Calculated properties

formula  space group  system  method  remark  result  measured
BN (boron nitride)  -  nanosheet, +1.6% in-plane biaxial strain  LDA  -  ionization potential 6.23 eV  -
CdMgZnO3  Cm  -  PBE  -  formation energy -1.68 eV/atom  -
MgZn3O4  Cm  Sn substituting for Zn (site 3 of 3), 1 in 18  LDA  -  calculated widest gap near the Fermi level 0.693 eV; calculated gap between filled and empty levels 0.514 eV  MgZn3O4 (alloy, P63mc): band gap 3.83 eV (film, optical absorption)
rhombohedral K2Sn2O3  R-3m  -  SevenNet-0 (machine-learned potential)  -  volume 22.6 Å³/atom  volume 21.28 Å³/atom (diffraction)
Zr2Ti2C3N  R3m  Nb at the Ti position (Nb(Ti)) (next to 6 C), with 12.5% niobium  r2SCAN  -  lattice constant a 3.201 Å; lattice constant c 31.15 Å; mean distance from the doped site to its 6 nearest neighbours 2.240 Å; change in volume per atom 0.522 %  -
ZrSiO4 (zirconium(IV) silicate)  P2  -  SevenNet-0 (machine-learned potential)  -  volume 16.5 Å³/atom  ZrSiO4 (I41/amd): volume 10.90 Å³/atom (diffraction)
Co3S4  Fd-3m  Al substituting for Co (4-fold site), 16.7% Al  PBEsol  -  density of states within about 0.4 eV of the Fermi level 0.589 states/eV per atom; spin polarisation near the Fermi level -22.83 %; net spin moment of the cell 1.864 μB; largest spin moment on one atom 1.054 μB  -
Hf3Se5Te  Cm  nanosheet, 1L  PBEsol  -  electron affinity 5.06 eV  -
fluorite-type plumbous fluoride  -  (111) face, 13.6 Å slab  PBEsol  -  electron affinity 2.39 eV  -
CaAg  Cmcm  (100) face, 6.1 Å slab  LDA  -  calculated band gap 0.00 eV  -
CGeSi4  Imm2  (100) surface, 3.6 Å film  PBE  -  electron affinity 4.06 eV  -
cubic perovskite RbVF3  -  -  PBEsol  -  calculated widest gap near the Fermi level 1.546 eV; calculated gap between filled and empty levels 1.546 eV  -
SnPb2GeSe4  P4/mmm  -  MACE-MPA-0 (machine-learned potential)  doubtful: the cell and its end members may not have kept one structure  energy of mixing from SnPb3Se4 and SnGe3Se4 in the Pm-3m structure 34.74 meV/atom  -
H2InCrO4  Pm  Sn at the In position (Sn(In)), 1 in every 4 substituted  WC  doubtful: it includes the strain energy of another functional's geometry  substitution energy 1.38 eV  -
hexagonal tungstia  P6/mmm  (11-20) face, 12.4 Å slab  PBE  -  surface energy 1.17 J/m2  -
MoP  P-6m2  (11-20) surface, 6.4 Å film  PBE  -  work function 4.56 eV  -